Simulation summary

According to PBEsol, In1 N4 Sc2 Y1 in Pmmm (+2% biaxial strain parallel to (100)) has a theoretical lowest direct bandgap of 0.672 eV. According to MACE-MPA-0 (machine-learned potential), Ge1 N2 Zr1 in P4/mmm has a heat of formation of -0.46 eV per atom. According to PBE, Hf3ZrN4 in I4/mmm (+2.4% biaxial strain in the (110) plane, other dimensions held) has a theoretical band gap of 0.00 eV. According to PBEsol, N2 Sc1 Y1 in P3m1 has a cell parameter a of 3.303 Å, a c-axis lattice parameter of 16.17 Å, a crystallographic density Dx of 5.279 g/cm3, an average distance from each atom to its closest neighbor of 2.320 Å, a smallest first-neighbour distance of scandium of 2.288 Å and a longest center-to-vertex distance in the Sc coordination polyhedron of 2.292 Å. At the PBEsol level, ordered InP0.5Sb0.5 in R3m (pressure: 3 GPa) (remark: doubtful) shows a density of states N(E) averaged over approximately EF ± 0.2 eV of 0.038 states/eV per atom. According to PBEsol, an ultrathin sheet of Ge1 Se1 has a theoretical lowest direct bandgap of 0.867 eV. At the PET-OMAD-S (machine-learned potential) level, Nb2 Si8 Ta1 Zr1 in C222 (+3.6% biaxial strain parallel to (001)) shows a strain energy of 42.74 meV atom⁻¹ and a ⟨σ∥⟩ (tension positive) of 11.99 GPa. According to PBE, Ru2 Sn1 Ta1 in Fm-3m (fixed Ru2FeSn cell) has a density of states N(E) averaged over approximately EF ± 0.2 eV of 0.984 states/eV per atom and an average Fermi velocity of 2.533 10⁵ m/s. According to MACE-MPA-0 (machine-learned potential), Ge1 Pb1 S1 Se1 in R3m has a heat of formation of -0.36 eV per atom. According to RPBE, Cd1 Pb3 S4 in Pmmm (-1% biaxial strain parallel to (001)) (remark: doubtful: the gap is so narrow that the bands may be crossed or inverted) has a theoretical band gap of 0.09 eV. According to optB88-vdW, NbRu2IrO8 in Imm2 has a density of states N(E) averaged over approximately EF ± 0.4 eV of 0.481 states/eV per atom. According to GFN1-xTB (tight binding), ordered AlP0.5As0.5 in Cm (pressure: 6 GPa) has a volume per atom of 19.9 A^3/atom. According to PBE, Co9 Ir1 Rh2 in P-62m (+0.75% biaxial strain parallel to (0001)) has a net magnetic moment μ of 1.42 μB/atom. At the PBE level, Ge2 O6 Sn1 Zr1 in Fm-3m shows a heat of formation of -1.53 eV per atom. According to PBEsol, Cu3 Ga1 In2 Se6 in P-4m2 (-0.5% biaxial strain parallel to (001)) has a cell parameter a of 4.023 Å, a c-axis lattice parameter of 17.18 Å, a crystallographic density Dx of 5.755 g/cm3, an average distance from each atom to its closest neighbor of 2.429 Å, a smallest first-neighbour distance of selenium of 2.382 Å and a longest center-to-vertex distance in the Se coordination polyhedron of 2.606 Å. At the r²SCAN+D3(BJ) level, C4 Pb1 Si3 in Pmm2 shows an electron effective mass of 0.30 m_e. At the PBEsol level, Fe3 O4 in Fd-3m shows a density of states N(E) averaged over approximately EF ± 0.4 eV of 0.860 states/eV per atom, a spin polarization near the Fermi level of -92.98 % and a maximum local spin moment of 3.009 μB. When Fe3 O4 (Fd-3m) is measured, the ordered moment is 3.82 μB (for Fe, A site, polarized neutron diffraction). According to LDA, ordered NaLiSe0.5Te0.5 in P4mm has an electron effective mass of 0.26 m_e. At the PBEsol level, CuAlCl4 in P-42c (+3% shear strain between [001] and [110]) shows a harmonic average of the effective mass of holes over crystal directions of 2.523 m_e, a strain energy of 0.818 meV atom⁻¹ and a σ_shear of 0.365 GPa. According to SCAN, As2 W1 in I4/mmm has a density of states N(E) averaged over approximately EF ± 0.2 eV of 0.558 states/eV per atom and an average Fermi velocity of 5.827 10⁵ m/s. According to HSE06@PBE, an ultrathin sheet of Mo1 Se2 has a theoretical band gap of 1.91 eV. According to PBEsol, Fe2 O6 Sn1 Sr1 in P4/mmm has a density of states N(E) averaged over approximately EF ± 0.2 eV of 0.317 states/eV per atom, a spin polarization near the Fermi level of -1.03 % and a maximum local spin moment of 2.833 μB. At the PBEsol level, ZnSbBiSe in P4/nmm (at 3 GPa) shows a volume per atom of 22.9 A^3/atom. According to RPBE, H6 Li1 Sr1 Ti1 in F-43m (-3% strain applied along the [111] axis) has a maximum local spin moment of 0.724 μB. At the r2SCAN level, SiO2 in Imma (+0.8% biaxial strain in the (100) plane) (remark: without LO-TO splitting) shows a highest phonon wavenumber at q = 0 (without LO–TO splitting) of 1241 cm^-1. As measured, unstrained SiO2 (P42/mnm) has a highest zone-centre phonon of 966.2 cm⁻¹ (Raman). At the rSCAN level, ordered FeSe0.5Te0.5 in P3m1 shows a net magnetic moment μ of 0.00 μB/atom. According to PBE, rhombohedral GaLaO3 in R-3c (+2.4% biaxial strain in the (0001) plane) has a strain along the (0001) plane normal of -1.457 %. At the PBE+D2 level, an ultrathin sheet of Br1 Ge2 P1 shows an ionization energy of 5.35 eV. At the optB88-vdW level, Ti3FeSi4 in R3 shows a net magnetic moment μ of 0.07 μB/atom. According to PBE+D3(BJ), Zn4Sn2SiGeO12 in R3 (at 10 GPa) has an electron effective mass of 0.23 m_e. At the PBE level, Co5 Ru1 in P-3m1 (-2.4% biaxial strain parallel to (0001)) shows a strain along the (0001) plane normal of 1.534 %. At the PBE+U level, Cr1 F3 O1 Rb1 in Pbam shows a cell parameter a of 8.823 Å, a cell parameter along the b axis of 11.61 Å and a c-axis lattice parameter of 3.943 Å.